Calculations on YGa2Al3N6 (Cm) with DFT-PBE yield a cell volume per atom of 12 A^3/atom. Calculations on LaSc2S4Cl (P4/mmm) with DFT-PBEsol yield a cell volume per atom of 28 A^3/atom. Calculations on MnP-type PtGe (+0.5% biaxial strain in the (001) plane) with DFT-PBEsol yield a cell volume per atom of 16 A^3/atom. When unstrained PtGe (Pnma) is measured, the volume is 16.08 Å³/atom (diffraction). Calculations on Ge2As2Te5 (P-3m1) with rev-vdW-DF2 yield a cell volume per atom of 28 A^3/atom. With DFT-PBE, we obtain for Ga2GeSiO7 (Cm) a cell volume per atom of 11 A^3/atom. Calculations on CdIn2S4 (Fd-3m) with SCAN yield a cell volume per atom of 23 A^3/atom. Experiment gives CdIn2S4 (Fd-3m) a volume of 22.48 Å³/atom (diffraction). Calculations on ZnO (-1.5% uniaxial strain along [11-20]) with PBE+D3 yield a cell volume per atom of 12 A^3/atom. Experiment gives unstrained ZnO (P63mc) a volume of 11.90 Å³/atom (293 K, diffraction). Calculations on ordered Ga0.5Al0.5As (Cm) (-1.6% uniaxial strain along [100]) with DFT-PBEsol yield a cell volume per atom of 23 A^3/atom. With DFT-PBEsol, we obtain for Ag4CuNiSn2 (Pm) a cell volume per atom of 16 A^3/atom. Calculations on Fe3Co2Ni (P4/mmm) (+1% uniaxial strain along [001]) with DFT (LDA) yield a cell volume per atom of 11 A^3/atom. With DFT-r2SCAN, we obtain for Y4P2Te3 (P-6m2) a cell volume per atom of 31 A^3/atom. With DFT-PBEsol, we obtain for ordered WSi1.5Ge0.5 (Amm2) (+1.6% biaxial strain in the (001) plane) a cell volume per atom of 14 A^3/atom. Calculations on AgBSi (P63/mmc) (at 10 GPa) with DFT-PBEsol yield a cell volume per atom of 13 A^3/atom. Calculations on ScZn3CrO6 (R3m) with PBE+U yield a cell volume per atom of 12 A^3/atom. With SevenNet-l3i5 (machine-learned potential), we obtain for TiInO3 (R3c) a cell volume per atom of 12 A^3/atom. Calculations on K3PBr6 (Fm-3m) with DFT-PBE yield a cell volume per atom of 37 A^3/atom. With DFT-PBE, we obtain for Sm2Mn6Fe11C3 (R-3m) a cell volume per atom of 12 A^3/atom. Calculations on pyrochlore La2Ti2O7 (Fd-3m) (-1% biaxial strain in the (001) plane) with MACE-MPA-0 (machine-learned potential) yield a cell volume per atom of 13 A^3/atom. As measured, unstrained La2Ti2O7 (P21) has a volume of 12.65 Å³/atom (diffraction). Calculations on PHF2 (P212121) with rev-vdW-DF2 yield a cell volume per atom of 13 A^3/atom. Calculations on GeS (R3m) (-1.5% biaxial strain in the (0001) plane) with DFT-r2SCAN (remark: doubtful: it relaxed to a cell whose proportions differ from the given one's by over 8%) yield a cell volume per atom of 22 A^3/atom. Measurements on unstrained GeS (Pnma) find a volume of 20.48 Å³/atom (diffraction). With MACE-MPA-0+D3(BJ) (machine-learned potential), we obtain for In4TeSeS2 (P3m1) a cell volume per atom of 30 A^3/atom. With SevenNet-0 (machine-learned potential), we obtain for Zr2V (P-6m2) a cell volume per atom of 20 A^3/atom. Calculations on FeIr3PtNi3 (P-4m2) with DFT-PBE yield a cell volume per atom of 13 A^3/atom. With DFT-PBEsol, we obtain for Zr2Fe2AsI (R3m) a cell volume per atom of 17 A^3/atom. With DFT-PBE, we obtain for MgCrF4 (Cmmm) a cell volume per atom of 12 A^3/atom. With DFT (LDA), we obtain for Ge2Bi2Te5 (R3m) (-0.5% uniaxial strain along [1-100]) a cell volume per atom of 30 A^3/atom. With revTPSS, we obtain for YNi2Si2 (I4/mmm) a cell volume per atom of 15 A^3/atom. When it is measured, the volume is 14.97 Å³/atom (diffraction). With DFT-PBE, we obtain for Pt2NiGe2 (Amm2) a cell volume per atom of 16 A^3/atom. With DFT-PBE, we obtain for In2GaAlO6 (P-6m2) (-1% biaxial strain in the (0001) plane) a cell volume per atom of 11 A^3/atom. With DFT-r2SCAN, we obtain for skutterudite CeRu4P12 (at 8 GPa) a cell volume per atom of 15 A^3/atom. Calculations on NbVMoO8 (Cm) (+2% uniaxial strain along [001]) with PET-OMat-S (machine-learned potential) yield a cell volume per atom of 14 A^3/atom. With vdW-DF-cx, we obtain for rhombohedral BaTiO3 (+1.2% biaxial strain in the (0001) plane) a cell volume per atom of 13 A^3/atom. Experimentally, unstrained BaTiO3 (R3m) has a volume of 12.83 Å³/atom (diffraction).